Computed values

Na₂BaSrP₂ [P4̄m2] by HISS → bulk modulus 33 GPa
3C-silicon carbide by PET-OMAD-S (machine-learned potential) → mean lattice thermal conductivity at 300 K 502.3 W/(m K), mean lattice thermal conductivity at 300 K with a single isotope of each element 583.8 W/(m K); vs experiment: thermal conductivity 490 W/(m K) (β (3C), single crystal, 300 K)
Ag₂HgGeS₃Te [Cm] by SevenNet-0 (machine-learned potential) → bulk modulus 40 GPa
TaCu5 [P4/mmm] by DFT-HSE06 → computed band gap 0.00 eV
wurtzite BeTe [P63mc] by DD-RSH-CAM → computed band gap 3.10 eV; vs experiment: BeTe (zinc blende, F-43m): band gap 2.8 eV (300 K, indirect, optical reflection)
CaZnPH [R3̄m] by DFT-r2SCAN → computed smallest direct gap 2.465 eV
Mg₅ScPd₃Zn₃ [Imm2] by WC → formation energy -0.46 eV per atom
ZrRuBr6 [P31m], on the lattice of ZrRuI6 by DD-r²SCANH → computed smallest direct gap 4.011 eV
Sc₃GaAl₃Ge₂ [P6̄2m] by DFT-r2SCAN → resistivity from phonons at 300 K (in the basal plane) 45.37 μΩ cm, resistivity from phonons at 300 K (along c) 59.71 μΩ cm, electron-phonon coupling constant λ 0.378, electrons' mean free path at 300 K 4.989 nm
NbAgCo4 [F-43m], on the lattice of NbAgCu4 by DFT-PBEsol (remark: without LO-TO splitting) → highest zone-center phonon 332 cm⁻¹
VWAl [I4mm] by DFT-PBEsol → bulk modulus 193 GPa
PdAgO2 [Pmmm], +2% biaxial strain in the (001) plane, other dimensions held by DFT-r2SCAN → density of states within about 0.2 eV of the Fermi level 0.407 states/eV per atom, mean Fermi velocity 3.354 10⁵ m/s, energy relative to the unstrained cell 8.855 meV/atom, mean in-plane stress, positive in tension 4.945 GPa
silver aluminum selenide [R3̄m] by WC → computed band gap 0.80 eV; vs experiment: AgAlSe2 (chalcopyrite, I-42d): band gap 2.55 eV
HfAsP [P4/nmm] by PET-OMat-S (machine-learned potential) → formation energy -0.83 eV per atom
SrAgO₂ [Cmmm] by DFT-r2SCAN → lattice constant a 7.225 Å, lattice constant b 9.988 Å, lattice constant c 3.392 Å, density 6.172 g/cm³, mean distance to the nearest neighbour 2.211 Å
ZnGa₂SeS₃ [Cm] by DFT-PBEsol → volume 21.0 Å³ per atom
Ba₃SrC₈ [C2], +3.6% shear strain between [100] and [010] by DFT-r2SCAN → lowest optical phonon at the zone centre (negative if imaginary) 45.13 cm⁻¹
Co4PtAl5 [P4/mmm] by WC → computed band gap 0.00 eV
Pb₄MgTeSe₄ [I4/m], on the lattice of Pb4CdTeSe4 by GFN1-xTB (tight binding) → lowest optical phonon at the zone centre (negative if imaginary) -45.66 cm⁻¹
SnSi₂Ge [Cm] by DFT-HSE06 → computed band gap 0.74 eV
Ti₅Rh₃ [Im3̄m] by DFT-r2SCAN → density of states within about 0.2 eV of the Fermi level 1.125 states/eV per atom
BeZn3Te4 [P3m1] by AM05 (remark: doubtful: it includes the strain energy of another functional's geometry) → formation energy -0.36 eV per atom
Bi3SbS4Te2 [Cm] by PBEsol+D3 → computed band gap 0.52 eV
TiRuRhIn [F4̄3m] by DFT-PBEsol → lowest optical phonon at the zone centre (negative if imaginary) 203.9 cm⁻¹
Eu₂Cu₂SiGe [P6̄m2], on the lattice of Ca2Cu2SiGe by HISS (remark: doubtful: it relaxed to a cell whose proportions differ from the given one's by over 8%) → computed band gap 0.00 eV
V₂MoIr [Fm3̄m] by SG4 (remark: without LO-TO splitting) → highest zone-center phonon 231 cm⁻¹
AlGe2Sb [I-42d], +1.6% biaxial strain in the (001) plane, other dimensions held by CHGNet 0.3.0 (machine-learned potential) (remark: doubtful: it relaxed to a cell whose proportions differ from the given one's by over 8%) → energy relative to the unstrained cell 4.892 meV/atom, mean in-plane stress, positive in tension 1.764 GPa
GaAl₄N₅ [I4̄] by DFT-r2SCAN (remark: without LO-TO splitting) → highest zone-center phonon 741 cm⁻¹
wolframite-type gallium tantalate, +2.4% biaxial strain in the (001) plane by MACE-MPA-0+D3(BJ) (machine-learned potential) → energy relative to the unstrained cell 12.17 meV/atom, mean in-plane stress, positive in tension 7.103 GPa
rock-salt calcium selenide [Fm3̄m] by GW (G0W0@LDA) → computed smallest direct gap 4.303 eV; vs experiment: smallest direct gap 4.9 eV (at an unstated temperature)
rammelsbergite (nickel diarsenide) [Pnnm] by PET-OMat-S (machine-learned potential) → volume 16.6 Å³ per atom; vs experiment: volume 16.29 Å³/atom (diffraction)
NiCu₂ [I4/mmm], -2.4% uniaxial strain along [110] by vdW-DF-C09 (remark: without LO-TO splitting) → highest zone-center phonon 268 cm⁻¹